Computed values

formula	symmetry	case	method	remark	theoretical band gap Eg [eV]	measured
Nb2RuC	P6_3/mmc	-	PBE	-	0.0	-
CuBaAs	P-6m2	-	MS2	-	0.0	-
Si2N2O	Cmc2_1	uniaxially strained by +3% along [010], zero transverse strain	PBE0@PBE	-	7.1	-
zincblende ZnSe	-	-0.8% uniaxial strain parallel to [001]	HSE06	-	2.5	unstrained ZnSe (sphalerite, F-43m): band gap 2.58 eV (at Γ)
rock-salt CaSe	Fm-3m	-	GW (G0W0@PBE)	-	3.6	band gap 3.85 eV (NaCl type, single crystal, 2 K, indirect, X conduction band to Γ valence band)
GaAl2P2As	I-4m2	-	GW (G0W0@PBEsol)	-	2.1	-
cubic diamond (C)	-	-1% (001) biaxial strain	GW (G0W0@PBE)	-	5.3	unstrained C (diamond, Fd-3m): band gap 5.4 eV (0 K)
O3-NaScO2	-	+2% (0001) biaxial strain	HSE06	-	5.9	-
Sn3PbTe4	Pm-3m	-	HSE06	-	0.2	-
AlBN2	P3m1	-	HSE06	-	5.5	-
rock-salt BaSe	Fm-3m	-	GW (G0W0@PBEsol)	-	3.2	band gap 3.42 eV (NaCl type, single crystal, 2 K, indirect, X conduction band to Gamma valence band)
CaAlSiH	P3m1	-	LDA	doubtful: the gap is so narrow that the bands may be crossed or inverted	0.1	-
cubic perovskite CsCdF3	Pm-3m	-	HSE06@PBE	-	5.3	-
half-Heusler ScNiSb	F-43m	-	HSE06	-	0.4	band gap 0.38 eV (Arrhenius fit of resistivity)
NaBi	P4/mmm	-	rev-vdW-DF2	-	0.0	band gap 0 eV (L1_0, a metal, no gap)
zincblende InP	F-43m	external pressure of 2 GPa	B3LYP	-	1.9	InP (zincblende, F-43m) at ambient pressure: band gap 1.34 eV (300 K, direct)